DFT results

[PET-MAD-S 1.6+D3(BJ) (machine-learned potential)] Ca2SnZrO6 [Fm-3m], at 5 GPa: volume = 13 Å³/atom
[MACE-MPA-0 (machine-learned potential)] CrTa2N3 [No. 189]: volume = 11 Å³/atom
[r2SCAN meta-GGA] HfSn3O8 [I-42m]: volume = 11 Å³/atom
[r2SCAN meta-GGA] ScYSi2O7 [No. 5]: volume = 12 Å³/atom
[DFT (PBEsol)] Na3AlCSe [Ima2], -1% biaxial strain in the (001) plane: volume = 20 Å³/atom
[PET-MAD-S 1.6 (machine-learned potential)] GePb5C2 [R3m]: volume = 26 Å³/atom
[DFT (PBEsol)] FeLiPO4 [No. 43]: volume = 10 Å³/atom; vs experiment: FeLiPO4 (Pnma): volume 10.40 Å³/atom (293 K, diffraction)
[r2SCAN+D3(BJ)] SnSbBr [P3m1]: volume = 32 Å³/atom
[DFT (PBEsol)] AgInO [No. 67]: volume = 18 Å³/atom
[MACE-MPA-0 (machine-learned potential)] TaAl3O7 [No. 20]: volume = 10 Å³/atom
[DFT-LDA] Pt2HfSr [No. 38]: volume = 21 Å³/atom
[MACE-MPA-0 (machine-learned potential)] ordered Hf0.6Ti0.4N [No. 166], ε_[11-20] = +0.5%, uniaxial: volume = 11 Å³/atom
[DFT (PBEsol)] Sn3N4 [No. 220]: volume = 15 Å³/atom
[DFT-LDA] GeSi2N4 [P21/m], +2% biaxial strain in the (001) plane: volume = 11 Å³/atom
[LAK] Pd2LaSi2 [No. 139]: volume = 19 Å³/atom
[PET-OMat-S (machine-learned potential)] Ta4Co7Cu [C2/m]: volume = 13 Å³/atom
[DFT (PBE)] Zn3Mg3S5Se [No. 156]: volume = 22 Å³/atom
[DFT (PBE)] Ti2NdCsO6 [No. 123]: volume = 13 Å³/atom
[SevenNet-0 (machine-learned potential)] B2 CuSc [No. 221]: volume = 17 Å³/atom; vs experiment: volume 17.26 Å³/atom (diffraction)
[PET-MAD-S 1.6 (machine-learned potential)] TiWO4 [No. 65]: volume = 11 Å³/atom
[MACE-MPA-0 (machine-learned potential)] LuAlO3 [No. 156]: volume = 12 Å³/atom
[SevenNet-l3i5 (machine-learned potential)] PdNi2Co3 [No. 164]: volume = 12 Å³/atom
[SevenNet-0 (machine-learned potential)] AgScF4 [No. 166]: volume = 14 Å³/atom
[BLYP] InOH [No. 70]: volume = 13 Å³/atom
[DFT (PBEsol)] Ta2LaRbO7 [No. 123], +2% (110) biaxial strain: volume = 16 Å³/atom
[DFT (PBE)] CuSe [No. 216]: volume = 21 Å³/atom; vs experiment: CuSe (P63/mmc): volume 19.31 Å³/atom (diffraction)
[DFT (PBE)] Au2As2S3TeSe2 [No. 8]: volume = 28 Å³/atom
[PBE+D3(BJ)] CdSnO2 [P4mm], at 1.5 GPa: volume = 16 Å³/atom
[DFT (PBEsol)] ordered Si0.5Ge2.5P4 [No. 6]: volume = 22 Å³/atom
[PET-MAD-S 1.6 (machine-learned potential)] TaTi4C5 [R-3m], +1.5% biaxial strain in the (0001) plane: volume = 11 Å³/atom
[SevenNet-0 (machine-learned potential)] TaK2SbO6 [No. 123], ε_[110] = +3%, uniaxial: volume = 13 Å³/atom
[r2SCAN meta-GGA] NbTaO5 [No. 26]: volume = 17 Å³/atom